r2SCAN gives the (100) surface of SnIrTe (P21/c) a surface energy per unit area of 0.8 J m⁻². HSE06 predicts that ordered MgTe0.8Se0.2 (I4/mmm, tetragonal) has a calculated band-gap energy of 1.3 eV. HSE06 predicts that Bi3AsTe6 (R3m, rhombohedral) has a net spin moment of 0.0 μ_B/atom. r2SCAN gives MnPdAs (P-62m, hexagonal) (remark: the magnetic order is undecided) a saturation magnetic polarisation Js of 0.98 T, a magnitude of the spin polarization at the Fermi level of 75 % and a lowest energy among non-FM spin configurations, referenced to FM of 4 meV per magnetic atom. r2SCAN gives PuCo2B2 (I4/mmm) a maximum local magnetic moment of 4.69 Bohr magnetons, a saturation magnetic polarisation Js of 0.98 T and a magnitude of the spin polarization at the Fermi level of 47 %. TASK predicts that ZnBe2Te3 (Cc, monoclinic) has a calculated band-gap energy of 3.1 eV. r2SCAN gives Cu2HgSe2S (Cmc21) a mass density of 6.58 g/cc, a decomposition energy ΔEd (compound minus competing phases) of 64 meV/atom, a cohesion energy of 2.90 eV atom⁻¹ and an electronic DOS g(EF) of 0.64 per eV per atom. r2SCAN gives cubic antiperovskite Sr3PN(110) a surface energy per unit area of 0.6 J m⁻². Experiment gives SiP (Cmc21) a density of 2.4 g/cm³ (powder). r²SCAN+rVV10 predicts that SiP (C2/m, monoclinic) has a mass density of 2.37 g/cc, a decomposition energy ΔEd (compound minus competing phases) of -42 meV/atom and a cohesion energy of 4.35 eV atom⁻¹. r2SCAN predicts that CuPt-ordered GaAs0.5P0.5 has an energy released on O2 uptake of 6.43 eV per molecule and a first-step O2 uptake by mass of 26.1 %. derived from AFQMC on cohesion (with the RPA's size correction) gives β-Ge3N4 (P63/m) a correlation contribution to E_coh of 2.31 eV atom⁻¹. r²SCAN+U gives Ti3GeO8 (C222, orthorhombic) a net spin moment of 0.0 μ_B/atom. diffusion Monte Carlo on cohesion (with LDA's fixed nodes) predicts that As2S5 (Fdd2, orthorhombic) has a cohesive energy E_coh from diffusion quantum Monte Carlo of 2.94 eV atom⁻¹. r2SCAN predicts that ZrCoSn (P-62m, hexagonal) has a compression modulus of 141 GPa. r2SCAN predicts that BaBi2O4 (C2/m, monoclinic) has an atomic volume of 22 Å³/atom. r2SCAN gives Fe9Ga (R-3m, rhombohedral) an atomic volume of 12 Å³/atom. PBEsol predicts that the (013) surface of TaFeGe (Pnma) (no spin) has a surface energy per unit area of 2.4 J m⁻². HSE06 predicts that MnSnO3 (R3c, rhombohedral) has a calculated Eg (direct) of 2.06 eV. r2SCAN predicts that double perovskite Sr2CuTeO6(101) has an ionization energy of 5.2 eV. HSE06 gives Y2VO5 (C2/c) a Young's modulus E from the HSE06 hybrid functional of 128 GPa, a shear elastic modulus of 50.7 GPa and a bulk modulus K at the HSE06 level of 90 GPa. r2SCAN predicts that tetragonal BaMoO4 has a high-frequency dielectric constant ε∞ (r2SCAN) of 3.38. r2SCAN gives SnSiTe3 (P-31m) an E_f of -0.2 eV atom⁻¹. Experimentally, BaCoO2 (P3121) has a volume of 16.62 Å³/atom (diffraction). r2SCAN predicts that BaCoO2 (P3121) has an atomic volume of 17 Å³/atom. r²SCAN+rVV10 gives wurtzite MgTe (P63mc) a net spin moment of 0.0 μ_B/atom.